Computed values

As measured, SbSBr (Pnma) has a band gap of 2.2 eV (single crystal, photoconductivity spectrum). With LAK, we obtain for SbSBr [Pnma] (on the r2SCAN+rVV10 structure) a calculated bandgap energy of 2.19 eV. With B3LYP, we obtain for α-quartz-type GaAsO4 [P3121] a calculated bandgap energy of 5.46 eV. Experiment gives InSb (F-43m) a = 6.479 Å (zincblende). With rev-vdW-DF2, we obtain for zinc blende InSb [F-43m] a lattice constant a of 6.586 Å. Experimentally, YAlO3 (Pnma) has a formation enthalpy of -1813.4 kJ/mol (perovskite, 298 K). With RPBE, we obtain for YAP (YAlO3) a formation energy of -3.10 eV per atom. In experiments on MnF2 (P42/mnm), the volume is 13.10 Å³/atom (diffraction). With r²SCAN+D3, we obtain for rutile MnF2 (remark: D3 may have made this false) a volume of 12.9 Å^3/atom. Experiment gives RhAl (Pm-3m) a = 2.981 Å (B2). Calculations on B2 RhAl with GGA-PBEsol yield a lattice constant a of 2.973 Å. In experiments on LiI (Fm-3m), the bulk modulus is 19.2 GPa. With vdW-DF2, we obtain for NaCl-type LiI an incompressibility of 19 GPa. With LC-ωPBE, we obtain for Mn3Ta2O8 [I41/a] (on the r2SCAN+U structure) a calculated bandgap energy of 9.30 eV. In the lab, ZnS (P63mc) shows a band gap of 3.91 eV (2H, 2 K, gap at Gamma). Calculations on wurtzite ZnS [P63mc] with HSEsol yield a calculated bandgap energy of 3.37 eV. When FeSb2S4 (Pnma) is measured, the volume is 21.65 Å³/atom (diffraction). Calculations on berthierite (FeSb2S4) [Pnma] with MS2 yield a volume of 20.0 Å^3/atom. In experiments on AgTe (Pnma), the volume is 25.74 Å³/atom (diffraction). Calculations on empressite (AgTe) with PBE0 yield a volume of 26.9 Å^3/atom. In the lab, SnS (Pnma) shows a smallest direct gap of 1.3 eV (alpha-SnS, orthorhombic Pnma, single crystal, 300 K, spectroscopic ellipsometry). Calculations on orthorhombic SnS [Pnma] with r²SCAN0 yield a calculated smallest valence-to-conduction band separation at the same k-point of 2.64 eV.